DFT results

Compound & Symmetry & System & Method & Remark & Result & measured \\
\hline
Ga5AlN6 & Cm & -3.6% biaxial strain in the (001) plane & HSE06@PBE & - & computed E_g 3.77 eV & - \\
Pb4Zn2SeTe5 & Pm & +1% uniaxial strain along [100], other dimensions held & PBE & doubtful & harmonic mean of the directional hole effective masses 0.623 m_0 & - \\
Tb3Co9Ga4 & Pm-3m & - & PBE & - & V/N 14.4 Å³ per atom & - \\
cubic Ca2GaVO6 & Fm-3m & - & r2SCAN & - & net spin moment 0.00 μB/atom & - \\
trigonal Cs4Au6S5 & P31m & (0001) in-plane biaxial strain of +4.5%, no out-of-plane cell relaxation & PBEsol & - & average distance from each atom to its closest neighbor 2.659 Å; minimum first-shell distance around Cs 3.567 Å; longest Cs–neighbour distance in the first coordination sphere 4.766 Å & - \\
rutile-type NiF2 & - & - & PBE & - & V/N 11.5 Å³ per atom & volume = 11.11 Å³/atom (diffraction) \\
TiN & - & (110) plane strained biaxially by +1% & GFN1-xTB (tight binding) & - & lowest Γ-point phonon frequency excluding acoustic modes (imaginary reported as negative) 260.9 1/cm & - \\
WMo2 & Fmmm & -2% biaxial strain in the (100) plane & rev-vdW-DF2 & - & DOS within ~0.2 eV of E_F 0.553 states/eV per atom; mean magnitude of the group velocity on the Fermi surface 7.832 10⁵ m/s; energy relative to the unstrained structure 22.07 meV per atom; direction-averaged in-plane stress σ_ip (positive for tension) -11.49 GPa & - \\
Ag2S & Cmcm & -2.4% biaxial strain in the (001) plane, other dimensions held & PBEsol & - & average distance from each atom to its closest neighbor 2.411 Å; minimum first-shell distance around S 2.409 Å; longest S–neighbour distance in the first coordination sphere 2.567 Å & - \\
MgZn2SSe2 & P3m1 & on the lattice of CdZn2SSe2 & GW (G0W0@PBE) & - & computed direct gap E_g,dir 2.530 eV & - \\
tetragonal ReCoNiAl & P4mm & - & PBEsol & - & mass density 11.56 g cm⁻³; average distance from each atom to its closest neighbor 2.488 Å; cell parameter a 2.658 Å; c lattice constant 6.723 Å; mean bond length between the Re site and its 14 nearest neighbours 2.709 Å & - \\
monoclinic Ho2CoGe2 & C2/m & - & PBE & - & cell parameter a 10.39 Å; cell parameter along the b axis 4.179 Å; c lattice constant 10.16 Å; cell angle beta (conventional cell) 117.5 degrees & - \\
monoclinic ordered In0.25Al0.75As & Pm & - & PBE+D3(BJ) & - & V/N 24.1 Å³ per atom & - \\
trigonal Ge2VSbSe5 & P3m1 & - & HSEsol & - & maximum atom-resolved spin moment 1.952 Bohr magnetons & - \\
orthorhombic Sc2Ru2GeSi & Pmn21 & - & PET-OMAD-S (machine-learned potential) & - & V/N 16.0 Å³ per atom & - \\
TlGaPAs & Pmm2 & - & PET-OMat-S (machine-learned potential) & - & K_0 53 GPa & - \\
trigonal SnCd2Se2Te & P-3m1 & using the SnGe2Se2Te cell parameters & RPBE & - & DOS within ~0.2 eV of E_F 0.125 states/eV per atom & - \\
hexagonal LuAl3C3 & P63/mmc & using the ScAl3C3 cell parameters & PET-MAD-S 1.6 (machine-learned potential) & - & C44 165.6 GPa; isotropic Poisson ratio (VRH) 0.167; polycrystalline P-wave velocity 7.969 km/s; aggregate shear-wave velocity V_S 5.040 km/s; Debye temperature from elastic constants 728.8 K & - \\
tetragonal CdVO2S & P4/mmm & - & MACE-MPA-0 (machine-learned potential) & - & V/N 15.6 Å³ per atom & - \\
monoclinic ordered Mg0.5Zn0.5O & Cm & (001) plane strained biaxially by +1.5% & LDA & - & V/N 11.7 Å³ per atom & - \\
trigonal BaSi2 & P-3m1 & - & PBE & - & V/N 25.6 Å³ per atom & volume = 25.20 Å³/atom (diffraction) \\
rhombohedral Zn3InAlO6 & R3m & uniaxial [1-100] strain of -2.4% & r2SCAN & - & V/N 11.4 Å³ per atom & - \\
zinc-blende GaN & - & - & PBE+D3(BJ) & - & computed E_g 1.68 eV & band gap = 3.24 eV (zincblende, 300 K, direct) \\
orthorhombic ZrTaTi2Si4 & Pmm2 & - & PBEsol & - & DOS within ~0.2 eV of E_F 0.534 states/eV per atom & - \\